Simulation summary

A sheet of Hf2VS4Se2 [C2/m] (2 layers) was studied in PBEsol+DMFT, where its highest long-lived on-site d-electron moment in the paramagnetic (PM) phase equals 1.161 μ_B, its largest unscreened (instantaneous) d-shell local moment equals 1.929 μ_B and its mass enhancement m*/m equals 2.443.
A neutral vacant gallium site in rhombohedral Y2Ir3Ga [R-3m] (24-site supercell) was studied in r²SCAN-L (remark: doubtful: the average over energy may be far from the value at the Fermi level itself, and can even change the other way), where its near-Fermi-level density of states (DOS, window half-width ≈ 0.4 eV) equals 0.669 states/eV per atom.
A neutral boron interstitial in rhombohedral Ca2Rh3As [R-3m] (24-atom simulation cell, with respect to the elemental phases) was studied in AM05 (remark: doubtful: it includes the strain energy of another functional's geometry), where its E_f equals 1.34 eV.
Within r²SCAN, the tetragonal Ca4La2As3O2 (101) surface [I4/mmm] (slab thickness = 13.3 Å) is found to have a surface energy per unit area of 0.81 J/m2.
monoclinic Sr2CaZn9 [C2/m] was studied in r²SCAN, where its volume per atom equals 19.7 Å³ per atom.
Within r²SCAN+rVV10, the (0001) surface of Co2Pt3Ni [P-3m1] (6.4 Å film) is found to have a magnetization M of 0.98 Bohr magnetons per atom.
tetragonal Pd3Ni3GeSi5 [P4mm] was studied in PBEsol, where its near-Fermi-level density of states (DOS, window half-width ≈ 0.4 eV) equals 0.306 states/eV per atom.
Within HSE06, a (010)-oriented slab of sodium gallate (thickness ≈ 7 Å, Ag substituted for the outermost Na) is found to have a theoretical smallest direct gap of 3.040 eV.
monoclinic Tl3SbAs2Te6 [C2/m] was studied in r²SCAN (remark: doubtful), where its reciprocal of the direction-averaged inverse hole effective mass equals 0.190 m0.
Y substituting for Ca in CaO2 [C2/c] (25% Y) was studied in r²SCAN, where its cell length a equals 7.380 Å, its lattice parameter b equals 3.544 Å, its lattice parameter c equals 6.758 Å, its mean dopant–neighbour distance over the 8 closest atoms equals 2.350 Å and its volume change per atom equals 2.018 %.
Within EV93, orthorhombic K4Zn2PbSn [Amm2] is found to have a theoretical energy gap of 0.38 eV.
Within OFR2, a neutral Au vacancy in SbAuF6 [P-1] (32-atom cell) (remark: doubtful) is found to have a net magnetic moment of the simulation cell (spin only) of 0.000 μ_B and a largest single-site spin moment (m_max) of 0.000 μ_B.
Within HISS, a neutral vacant nickel site (site 2 of 3) in tetragonal Y2Ni4CuAs3 [P-4m2] (30-site supercell) is found to have a near-Fermi-level density of states (DOS, window half-width ≈ 0.4 eV) of 0.294 states/eV per atom.
Within PBEsol+DMFT, orthorhombic Fe4PtPd3 [Cmmm] is found to have a highest long-lived on-site d-electron moment in the paramagnetic (PM) phase of 2.756 μ_B and a largest unscreened (instantaneous) d-shell local moment of 2.912 μ_B.
Within PBEsol+DMFT, an iridium atom occupying a platinum lattice site (next to 3 Pd and 9 Pt) in hexagonal Pt6Pd2Cu [P-6m2] (dopant: Ir, 16.7%) is found to have a highest long-lived on-site d-electron moment in the paramagnetic (PM) phase of 0.085 μ_B and a largest unscreened (instantaneous) d-shell local moment of 0.764 μ_B.
A neutral vacant cesium site in cubic Cs2InCrI6 [Fm-3m] (40-site supercell) was studied in mBEEF (remark: not the ground state; doubtful: the moment doesn't fit the electron count, so bands are partly filled on this k-mesh), where its theoretical maximum gap around the Fermi energy equals 0.457 eV and its theoretical gap between the highest occupied and lowest unoccupied levels equals 0.000 eV.
Within HSE06+D3(BJ), a vanadium atom occupying a tantalum lattice site (site 2 of 2) in 4Hb-tantalum diselenide (dopant: V, 6.25%) is found to have a near-Fermi-level density of states (DOS, window half-width ≈ 0.4 eV) of 0.320 states/eV per atom, a spin polarisation near the Fermi level of -7.48 % and a largest single-site spin moment (m_max) of 1.929 μ_B.
Within WC, the orthorhombic Li4CuNCl2 (010) surface [Immm] (slab thickness = 14.7 Å) (remark: doubtful: the smearing may have much effect on the result) is found to have an EA of 1.70 eV.
Within HSE06, orthorhombic SrLa2Mg3Pd6Hg3 [F222] (remark: doubtful: it includes the strain energy of another functional's geometry) is found to have an energy relative to the composition-weighted average of SrMgPd2Hg and LaMgPd2Hg in their I-4m2 forms of 6.469 meV/atom.
Within r²SCAN+SOC, the (010) surface of Sc4AsTe4 [C2/m] (6.0 Å film) is found to have a near-Fermi-level density of states (DOS, window half-width ≈ 0.2 eV) of 0.444 states/eV per atom.
the tetragonal In5PAs4 (001) surface [I4/mmm] (slab thickness = 14.0 Å) was studied in HSE06, where its near-Fermi-level density of states (DOS, window half-width ≈ 0.2 eV) equals 0.429 states/eV per atom.
A zinc atom occupying a vanadium lattice site in zircon-type lanthanum vanadate (1 out of 6) was studied in DD-RSH-CAM, where its theoretical maximum gap around the Fermi energy equals 2.903 eV, its theoretical gap between the highest occupied and lowest unoccupied levels equals 0.000 eV, its net magnetic moment of the simulation cell (spin only) equals 3 μ_B and its largest single-site spin moment (m_max) equals 0.704 μ_B. When undoped LaVO4 (monoclinic monazite, P21/c) is measured, the band gap is 3.5 eV (powder).
triclinic Au2Ag2GaSn7 [P1] (intermediate pair configuration) was studied in HSE06 (remark: doubtful: it includes the strain energy of another functional's geometry), where its pair interaction energy (negative = attractive) equals -0.034 eV.
A germanium atom occupying an antimony lattice site (site 2 of 3) in monoclinic Ga5Al2P4Sb3 [Cm] (1 out of 9) was studied in PBEsol (remark: doubtful), where its net magnetic moment of the simulation cell (spin only) equals 0.348 μ_B and its largest single-site spin moment (m_max) equals 0.032 μ_B.